{"formula": "Sc2Al", "sg": "I4/mcm", "xc": "DFT (r2SCAN)", "volume [Å³ per atom]": 22.7}
{"formula": "eitelite Na2Mg(CO3)2", "xc": "DFT (r2SCAN)", "volume [Å³ per atom]": 10.4, "lab value": "volume 10.54 Å³/atom (diffraction)"}
{"formula": "orthorhombic LiCaSi", "sg": "Immm", "xc": "DFT (r2SCAN)", "volume [Å³ per atom]": 21.5}
{"formula": "orthorhombic TaReB2", "sg": "Amm2", "xc": "DFT (r2SCAN)", "volume [Å³ per atom]": 10.5}
{"formula": "orthorhombic SrLu2O4", "sg": "Cmcm", "xc": "DFT (PBE)", "volume [Å³ per atom]": 14.4}
{"formula": "Fe(SeO4)F", "sg": "C2/c", "xc": "DFT (r2SCAN)", "volume [Å³ per atom]": 12.8}
{"formula": "triclinic W9O25Cl4", "sg": "P-1", "xc": "DFT (r2SCAN)", "volume [Å³ per atom]": 22.0}
{"formula": "cubic ZrMo2O8", "sg": "P213", "xc": "r2SCAN+U", "volume [Å³ per atom]": 17.7, "lab value": "ZrMo2O8 (C2/c): volume 13.00 Å³/atom (diffraction)"}